| formula | space group | method | remark | result | experiment |
|---|---|---|---|---|---|
| I1 O1 Pr1 | P4/nmm | HSE06 | 4f levels left out | theoretical band gap E_g 4.70 eV | - |
| CsNa4Cu | I4/mcm | r2SCAN | - | ΔH_f 0.17 eV/atom | - |
| H2 Ti2 Zn1 | I4/mmm | rev-vdW-DF2 | - | V/N 10.4 Å3/atom | - |
| Cu5HgS4 | C2 | the learned potential PET-MAD, at its own relaxed structure and not DFT's | - | volume from machine-learning force field relaxation without DFT refinement 17.24 Å3/atom; formation energy of the structure optimised solely with a machine-learnt potential -0.220 eV/atom; distance to the convex hull for the structure optimised solely with a machine-learnt potential 28 meV/atom | - |
| Li2 O6 Si1 Te1 | Pnn2 | r²SCAN+rVV10 | - | ρ_calc 4.79 g/cm^3; signed distance to the hull of all other phases (positive above) 30 meV/atom; cohesive energy 4.86 eV/atom | - |
| ZnAl2Se4 | I-4 | HSE06 | - | theoretical band gap E_g 3.36 eV | band gap = 3.52 eV (13 K, optical energy gap) |
| SnCl2F2 | Cmce | r²SCAN+rVV10 | - | net spin moment 0.00 Bohr magnetons per atom | - |
| Cr5 K1 Se4 Te4 | C2/m | r2SCAN | - | ρ_calc 5.48 g/cm^3; cohesive energy 3.44 eV/atom | - |
| F12 Ni5 | Cmmm | r²SCAN+U | the magnetic order is undecided | net spin moment 0.24 Bohr magnetons per atom | - |
| ScCuSi | P-62m | PBE | - | ΔH_f -0.67 eV/atom | - |
| antifluorite K2O | Fm-3m | r²SCAN+U | - | net spin moment 0.00 Bohr magnetons per atom | - |
| Fe1 P2 Yb2 | P63/mmc | r2SCAN | - | ρ_calc 7.94 g/cm^3; cohesive energy 4.20 eV/atom; density of states at the Fermi level 1.409 per eV per atom | - |
| Be1 H4 O4 Sr1 | P21 | r²SCAN+rVV10 | - | ρ_calc 3.13 g/cm^3; signed distance to the hull of all other phases (positive above) 24 meV/atom; cohesive energy 4.58 eV/atom | - |
| NiAs-type MoN | P63/mmc | the RPA on formation and cohesion (on PBE's orbitals) | - | random-phase-approximation (RPA) formation energy -0.38 eV/atom; cohesive energy E_coh from ACFDT-RPA 5.99 eV/atom | MoN (phase not stated): formation enthalpy = -70 kJ/mol |
| Cl1 Co2 I3 | P42nm | r²SCAN+rVV10 | - | theoretical band gap E_g 1.19 eV | - |
| Cs2NaScAs2 | Ibam | PBE | - | V/N 34.4 Å3/atom | - |
| Ag2 Na1 S4 Ta1 | P-42m | HSE06 | - | theoretical band gap E_g 2.78 eV | - |
| B2 FeCo | Pm-3m | PBE | - | net spin moment 2.27 Bohr magnetons per atom | saturation moment per atom = 2.42 μB (ordered alloy) |
| inverse spinel Mg2SnO4 | Imma | G0W0 from r²SCAN, before the exciton | - | theoretical fundamental gap from G0W0 without electron–hole interaction 5.49 eV | - |
| Ba1 I4 Sr1 | P21/m | r²SCAN+rVV10 | - | ΔH_f -2.01 eV/atom | - |
| Bi2 Ir3 Sb1 Ti3 | P3m1 | r²SCAN+D4 | - | net spin moment 0.00 Bohr magnetons per atom | - |
| La3Ni3SbAs2 | Cmcm | PBE | - | net spin moment 0.00 Bohr magnetons per atom | - |
| Al1 Fe4 Ti2 V1 | R-3m | r2SCAN | - | theoretical band gap E_g 0.06 eV | - |
| Ta1 Tc1 Te4 | Pmma | r²SCAN+rVV10 | - | net spin moment 0.00 Bohr magnetons per atom | - |